GaAlN2 in P3m1 (-1.5% biaxial strain in the (11-20) plane) was studied in DFT (LDA), where its volume equals 10 Å³/atom. B1 AlN (under biaxial strain of -2% in the (111) plane) was studied in MACE-MPA-0 (machine-learned potential), where its volume equals 8 Å³/atom. Measurements on unstrained AlN (P63mc) find a volume of 10.43 Å³/atom (diffraction). Within DFT-PBE, hexagonal Pd₂Ni₂GeSi in P6̄m2, no. 187 is found to have a volume of 13 Å³/atom. orthorhombic Ge₃Si₁₁ in Imm2, no. 44 (at p = 6 GPa) was studied in SevenNet-l3i5 (machine-learned potential), where its volume equals 20 Å³/atom. Within DFT-PBE, AlGa2N3 in P3m1 is found to have a volume of 11 Å³/atom. tetragonal Pb₂AlTaO₆ in P4/mmm, no. 123 was studied in DFT (r2SCAN), where its volume equals 12 Å³/atom. Within PET-OMat-S (machine-learned potential), rhombohedral V₃MoO₆ in R3, no. 146 (remark: doubtful: it relaxed to a cell whose proportions differ from the given one's by over 8%) is found to have a volume of 11 Å³/atom. Within DFT-PBEsol, rhombohedral Sc₃BiO₆ in R3, no. 146 (R3-ordered, unlike-pair fraction 50%) is found to have a volume of 13 Å³/atom. tetragonal BaNi₂GePb in I4mm, no. 107 was studied in DFT-PBE, where its volume equals 23 Å³/atom. CrNbO4 in I-4m2 (+1% biaxial strain in the (001) plane) was studied in DFT-PBEsol, where its volume equals 12 Å³/atom. β-BiI (uniaxial strain ε = +0.5% along [100]) was studied in PBE+D3(BJ), where its volume equals 39 Å³/atom. Experimentally, unstrained BiI (C2/m) has a volume of 39.78 Å³/atom (diffraction). rhombohedral Bi₄S₃Te₃ in R3m, no. 160 (under biaxial strain of +0.5% in the (0001) plane) was studied in MACE-MPA-0+D3(BJ) (machine-learned potential), where its volume equals 30 Å³/atom. tetragonal Pt₂Si (uniaxial strain ε = +0.5% along [001]) was studied in DFT-PBE, where its volume equals 16 Å³/atom. In the lab, unstrained Pt2Si (I4/mmm) shows a volume of 15.49 Å³/atom (diffraction). Within GFN1-xTB (tight binding), CuPt-ordered In₂PAs is found to have a volume of 27 Å³/atom. hexagonal In₂PCl in P6̄m2, no. 187 (at p = 6 GPa) was studied in rev-vdW-DF2, where its volume equals 25 Å³/atom. FeNiBAs in Pm (at 6 GPa) was studied in MACE-MPA-0 (machine-learned potential), where its volume equals 11 Å³/atom.